{"formula": "TaNb2AsO10", "sg": "P-4", "xc": "PBE", "remark": "doubtful: it includes the strain energy of another functional's geometry", "E_form [eV per atom]": -2.2}
{"formula": "In4PSb3", "sg": "Cm", "xc": "PET-MAD-S 1.6 (machine-learned potential)", "E_form [eV per atom]": -0.2}
{"formula": "FePt2Ni", "sg": "P4/mmm", "xc": "vdW-DF-C09", "remark": "doubtful: it includes the strain energy of another functional's geometry", "E_form [eV per atom]": -0.2}
{"formula": "intermetallic AgGaAl", "sg": "R-3m", "xc": "PBEsol", "E_form [eV per atom]": 0.0}
{"formula": "dysprosium nickel oxide (DyNiO3)", "sg": "Pnma", "xc": "PBE+U", "E_form [eV per atom]": -2.5}
{"formula": "sodium lithium barium arsenide (NaLiBa2As2)", "sg": "P-62m", "xc": "PBE+D3(BJ)", "E_form [eV per atom]": -1.0}
{"formula": "lead hafnium titanium oxide (Pb3HfTiO7)", "sg": "I4mm", "xc": "PBEsol", "E_form [eV per atom]": -2.2}
{"formula": "beta-Si3N4", "xc": "PBE", "E_form [eV per atom]": -1.1, "observed": "formation enthalpy -828 kJ/mol, or -1.226 eV/atom (powder, 298.15 K, fluorine combustion calorimetry)"}
{"formula": "TlGaSeTe", "sg": "R3m", "xc": "LDA", "E_form [eV per atom]": -0.2}
{"formula": "intermetallic Mo5Cr2", "sg": "Fmmm", "xc": "PBEsol", "E_form [eV per atom]": 0.1}
{"formula": "AuCu3-type YTl3", "sg": "Pm-3m", "xc": "PET-OMAD-S (machine-learned potential)", "E_form [eV per atom]": -0.3}
{"formula": "InAl2As2Sb", "sg": "P3m1", "xc": "PBEsol", "E_form [eV per atom]": -0.2}